Compound & Symmetry & System & experiment & Method & Remark & Result \\
\hline
Ba₃Ru₂ZnO₉ & P-3m1 & Re_Ru, on 1 of 4 sublattice sites & - & DFT-r2SCAN & doubtful: two programs disagree under PBEsol & mean distance from the doped site to its 6 nearest neighbours 1.920 Å \\
Nb2RuAl3 & - & (10-10) film, about 13 Å thick (on the ordered crystal's own axes) & - & DFT-r2SCAN & - & work function 4.06 eV \\
Ru6Pt & R-3m & (11-20) surface, 5.4 Å film & - & DFT-PBEsol & - & work function 4.79 eV \\
Ba2NiOsO6 & Fm-3m & - & ordered moment = 2.13 μB (for Ni, 5 K, neutron powder diffraction in 45 kOe) & TM & - & density of states within about 0.4 eV of the Fermi level 0.370 states/eV per atom; spin polarisation near the Fermi level 84.27 %; largest spin moment on one atom 1.692 μB \\
Pb3ZrTiSnO9 & Cm & - & - & AM05 & - & hole mass (harmonic mean over directions) 0.721 m_e \\
ordered Sn₀.₅Ge₀.₂₅Si₀.₂₅ & Pm & V_Sn⁰ (site 3 of 6), 24-atom supercell, elemental reference states & - & DFT-HSE06 & doubtful: it includes the strain energy of another functional's geometry & formation energy 2.07 eV \\
Pd₁₂Ag₃Ge & P4/mmm & Ge_Ag⁰ (site 2 of 2), 32-atom supercell, elemental reference states & - & rev-vdW-DF2 & doubtful: it includes the strain energy of another functional's geometry & formation energy -1.43 eV \\
Ba5Ta4O15 & P-3m1 & Cd substituting for Ta (3-fold site), 1 in 4 & - & MACE-MPA-0+D3(BJ) (machine-learned potential) & - & substitution energy 10.73 eV \\
LaNiO6I & P312 & (11-20) surface, 5.2 Å film & - & DFT-HSE06 & - & ionization energy 6.77 eV \\
Al₂O₃ & P2₁/c & - & Al2O3 (corundum, R-3c): formation enthalpy = -1675.7 kJ/mol (single crystal, 298.15 K, combustion calorimetry) & BLYP & doubtful: it includes the strain energy of another functional's geometry & formation energy -3.11 eV per atom \\
Ag₁₇Cu₃ & P1 & Cd_Ag (site 13 of 17), on 1 of 34 sublattice sites & - & r2SCAN+rVV10 & - & substitution energy -0.19 eV \\
Hf3ZrGaSi & C2 & - & - & r2SCAN+SOC & - & volume 19.2 Å³ per atom \\
(1 0 0) Au₃InGaSb surface & P2₁/m & 7.7 Å thick & - & HSEsol & - & calculated band gap 0.00 eV \\
BiTeO4 & P1 & Sb substituting for Te (3-fold site), 1 in 8 & - & OFR2 & - & net spin moment of the cell 1 μB; largest spin moment on one atom 0.242 μB \\
Sr₂RuH₆ & Fm-3m & - & - & HISS & - & calculated smallest direct gap 4.390 eV \\
Ce₄CuPt₃In₂ & Amm2 & - & - & HSE12s & doubtful: it includes the strain energy of another functional's geometry & energy of mixing from Ce2Pt2In and Ce2Cu2In in the P4/mbm structure -20.30 meV/atom \\